First-principles data

formula & symmetry & system & theory & remark & result & expt. \\
\hline
Fe$_{21}$Ti$_9$O$_{40}$ & P1, no. 1 & - & r²SCAN+U & - & shear modulus 58 GPa; Young modulus 156 GPa & - \\
HgTi$_2$Te$_4$ & Fd$\bar{3}$m, no. 227 & - & DFT (r2SCAN) & - & shear modulus 16 GPa; Young modulus 43 GPa & - \\
Mn4CoGe & P42/mmc & (101) surface & DFT (r2SCAN) & perhaps lowered by a distortion & surface energy γ 1.5 J m-2 & - \\
FeCoAl3 & I4mm & - & DFT (r2SCAN) & - & density 5.37 g/cc; ΔE vs. competing phases 31 meV atom⁻¹; cohesive energy of the solid 4.37 eV/atom; total density of states (TDOS) at E$_F$ 0.24 per eV per atom & - \\
FeScRuO$_5$ & Cmc2$_1$, no. 36 & - & r²SCAN+U & - & density 4.81 g/cc; ΔE vs. competing phases 126 meV atom⁻¹ & - \\
Be$_2$ZnP$_2$ & P$\bar{4}$m2, no. 115 & (201)-oriented surface & DFT (r2SCAN) & - & surface energy γ 0.6 J m-2 & - \\
B$_6$P & R$\bar{3}$m, no. 166 & - & DFT (r2SCAN) & - & shear modulus 203 GPa; Young modulus 460 GPa & shear modulus = 205 GPa (polycrystal, derived from nanoindentation modulus and X-ray bulk modulus), Young's modulus = 454 GPa (polycrystal, nanoindentation) \\
MnFeGe$_2$ & P6/mmm, no. 191 & - & DFT (r2SCAN) & - & max. atomic moment 2.36 Bohr magnetons; net magnetization 0.01 T; magnitude of the spin polarisation of the Fermi-level density of states 13 %; min(E$_{non}$-FM) − E$_{FM}$ -12 meV per magnetic atom & - \\
Ti$_4$SiN$_2$ & Cmcm, no. 63 & - & DFT (r2SCAN) & - & magnetic moment per atom 0.0 Bohr magnetons per atom & - \\
Zr$_2$V$_3$Bi & P6$_3$/mmc, no. 194 & double counting: fixed, bands: pbesol, kelvin: 600 & PBEsol+DMFT at 600 K with a fixed double counting & - & magnetic-ion character at the poorer band edge in DMFT, set to 0 if gapless or if a wide band determines the gap 0.00 % & - \\
LuCoC & P4/mmm & - & PBEsol+DMFT at 600 K with a fixed double counting & - & magnetic-ion character at the poorer band edge in DMFT, set to 0 if gapless or if a wide band determines the gap 0.00 % & - \\
Rh$_3$F$_4$ & R3, no. 146 & - & DFT (r2SCAN) & the magnetic order is undecided & magnetic moment per atom 0.1 Bohr magnetons per atom & - \\
ScCrC$_2$ & P6$_3$/mmc, no. 194 & double counting: fixed, bands: pbesol, kelvin: 600 & PBEsol+DMFT at 600 K with a fixed double counting, paramagnetic & - & E$_g$ (DMFT, paramagnetic) 0.0 eV; mass enhancement m*/m from DFT+DMFT 1.34; DMFT electronic specific heat coefficient per formula unit 5.6 mJ/(mol K²); maximum single-axis long-lived local moment of the paramagnetic phase from DMFT 0.35 Bohr magnetons; maximum instantaneous local moment along a single axis (DMFT) 1.96 Bohr magnetons & - \\
ZnHfRuO$_6$ & P321, no. 150 & - & r²SCAN+rVV10 & - & mean atomic volume 11 Å3/atom & - \\
LiAg$_2$VO$_4$ & P$\bar{1}$, no. 2 & - & DFT (r2SCAN) & - & theoretical E$_g$ (direct) 2.04 eV & - \\
Bi2CuCoO6 & P1 & - & HSE06+D3 & - & magnetic moment per atom 0.0 Bohr magnetons per atom & - \\
PbMgO(CO3) & Pnma & - & hybrid DFT (HSE06) & - & E$_{form}$ -1.8 eV/atom & - \\
TmFePd6 & P4/mmm & - & DFT (r2SCAN) & - & shear modulus 55 GPa; Young modulus 148 GPa & - \\
Cl6I6Pt3Rb2Ti & #2 & - & DFT (r2SCAN) & - & magnetic moment per atom 0.0 Bohr magnetons per atom & - \\
NiCoS$_4$ & P2$_1$/c, no. 14 & - & DFT (r2SCAN) & - & magnetic moment per atom 0.2 Bohr magnetons per atom & - \\
FeS & R$\bar{3}$m, no. 166 & - & r²SCAN+rVV10 & - & E$_{form}$ -0.4 eV/atom & FeS (phase not stated): formation enthalpy = -100.4 kJ/mol, or -0.5203 eV/atom (298 K) \\
Ba$_2$In$_2$SnN$_4$ & P2$_1$/m, no. 11 & - & DFT (r2SCAN) & - & mean atomic volume 24 Å3/atom & - \\
Re(NH$_3$)$_2$O(OH)$_2$·2H$_2$O & C2, no. 5 & - & derived from the RPA on the spins' coupling (on r²SCAN+U's orbitals) & - & RPA energy of the ferromagnetic state relative to the most stable antiparallel order 569 meV per magnetic atom & - \\
YZr$_2$Te$_3$ & P6$_3$/mmc, no. 194 & - & r²SCAN+rVV10 & - & mean atomic volume 26 Å3/atom & - \\